Within vdW-DF-cx, In2ZrCl6 (P-31m) is found to have a volume of 30 Å³ per atom.

Within r²SCAN, weberite-type Gd3NbO7 (C2221) ([010]–[100] shear strain: +1.5%) is found to have a magnetic moment per atom of 1.9 Bohr magnetons per atom.

rhombohedral MgGa2GeO6 (R3) was studied in SevenNet-0 (machine-learned potential), where its heat of formation equals -2.0 eV per atom.

tetragonal TaCr4Al3 (P4/mmm) was studied in r²SCAN, where its heat of formation equals -0.1 eV per atom.

YO2 (C2/m) was studied in MS-PBEl, where its volume equals 13 Å³ per atom. As measured, YO2 (P21/c) has a volume of 17.16 Å³/atom (diffraction).

MoTi2SnS8 (P3m1) was studied in LDA, where its near-Fermi-level density of states (DOS, window half-width ≈ 0.4 eV) equals 0.308 states/eV per atom.

orthorhombic Rh2Co3 (Fmmm) (pressure: 5 GPa) was studied in GGA-PBEsol, where its lattice parameter a equals 2.637 Å, its b equals 4.308 Å, its unit-cell edge length c equals 20.92 Å, its D_calc equals 10.69 g cm⁻³, its ⟨d_NN⟩ equals 2.412 Å and its d_min(Co–first shell) equals 2.351 Å.

Within LDA, monoclinic FeNi2S4 (C2/m) (in the FeV2S4 lattice) is found to have a calculated E_g of 0.0 eV.